DFT results

Compound & Space group & System & lab value & Theory & Remark & Result \\
\hline
K3Cl2I & P-6m2 & at 8 GPa & - & PBEsol & - & reciprocal of the direction-averaged inverse hole effective mass 0.690 mₑ \\
Co-Pd-Cu compound CoPdCu & No. 164 & - & - & PBE & - & electronic density of states near the Fermi level (within about 0.2 eV) 0.934 states/eV per atom; spin polarization P close to the Fermi level -62.45 %; largest on-site spin moment 1.741 μ_B \\
perovskite-type LaRh3B & - & +2.25% strain applied along the [001] axis & - & r2SCAN & - & electronic density of states near the Fermi level (within about 0.2 eV) 0.715 states/eV per atom; energy difference ΔE with respect to the unstrained lattice 5.651 meV per atom; uniaxial tensile stress (negative in compression) 5.092 GPa \\
InPbSi (indium lead silicide) & No. 194 & under 0.5 GPa & - & r2SCAN & - & electronic density of states near the Fermi level (within about 0.2 eV) 0.415 states/eV per atom \\
WSeTe & No. 186 & +1.5% biaxial strain parallel to (0001), zero out-of-plane strain & - & r2SCAN+D3(BJ) & - & energy difference ΔE with respect to the unstrained lattice 6.251 meV per atom; ⟨σ_∥⟩ (tension positive) 2.843 GPa \\
silver chromium diselenide (AgCrSe2) & No. 160 & (0001)-plane biaxial strain: +0.5% & unstrained AgCrSe2 (R3m): ordered moment 2.7 μB (for Cr, neutron diffraction) & PBE+U & - & largest on-site spin moment 3.409 μ_B; energy difference ΔE with respect to the unstrained lattice 0.273 meV per atom; ⟨σ_∥⟩ (tension positive) 0.416 GPa \\
Ce3ZrO8 (cerium zirconium oxide) & No. 12 & - & - & MACE-MPA-0+D3(BJ) (machine-learned potential) & without LO-TO splitting & highest Γ-point phonon frequency 561 cm-1 \\
Ni-Fe compound Ni3Fe & No. 12 & - & Ni3Fe (Pm-3m): volume 11.14 Å³/atom (diffraction) & PBEsol & - & V/N 10.6 Å³ per atom \\
ordered HfSn0.5Si0.5O4 & No. 119 & +3% biaxial strain parallel to (001), zero out-of-plane strain & - & PBE & - & lowest zone-center optical phonon frequency (negative if imaginary) 30.03 cm-1; orientationally averaged electronic relative permittivity ε_r,∞ 4.362; n_∞ (orientational average) 2.089; double refraction (n_e − n_o) 0.156 \\
W2Si3C5 & No. 160 & -1% strain applied along the [0001] axis & - & PET-OMAD-S (machine-learned potential) & - & V/N 11.2 Å³ per atom \\
antifluorite sodium sulfide & No. 225 & (001)-plane biaxial strain: +0.8% & - & GW (G0W0@PBE) & - & calculated minimum direct energy gap 4.104 eV \\
Ba2CuO2Br & R-3m & on the lattice of Sr2CuO2Br & - & PBEsol & - & lowest zone-center optical phonon frequency (negative if imaginary) 52.80 cm-1 \\